Computed values

InPO₄ [Cmmm] / MACE-MPA-0+D3(BJ) (machine-learned potential) / volume 10.1 Å³ per atom; vs measured: InPO4 (Cmcm): volume = 11.75 Å³/atom (diffraction)
ZrHf₅C₂ [C2/m] / DFT-PBEsol / volume 17.9 Å³ per atom
GaCsS₂ [R-3m] / r2SCAN+rVV10 / volume 23.5 Å³ per atom; vs measured: GaCsS2 (C2/c): volume = 30.83 Å³/atom (diffraction)
Ga₂InAlP₃As [Cm] / LAK / volume 22.9 Å³ per atom
rock-salt ZnO [Fm-3m], -1% uniaxial strain along [111] / DFT-r2SCAN / volume 9.7 Å³ per atom; vs measured: unstrained ZnO (P63mc): volume = 11.90 Å³/atom (298 K, diffraction)
CdRb₂F₄ [I4/mmm], +1.6% biaxial strain in the (001) plane / DFT (LDA) / volume 18.4 Å³ per atom
double perovskite LuBa₂SbO₆ / optB88-vdW / volume 14.9 Å³ per atom
AlGa₂PAs₂ [I-4m2], +0.8% biaxial strain in the (001) plane / BEEF-vdW / volume 23.1 Å³ per atom
IrLaAs [I4₁md], +2% biaxial strain in the (100) plane / DFT-r2SCAN / volume 22.5 Å³ per atom
CdSiBr₆ [R-3] / SG4 / volume 26.6 Å³ per atom
NiCuN [P4/nmm], at 12 GPa / HISS (remark: doubtful: it relaxed to a cell whose proportions differ from the given one's by over 8%) / volume 9.2 Å³ per atom
SrZrAs2O8 [C2/m], at 4 GPa / DFT-PBEsol / volume 13.8 Å³ per atom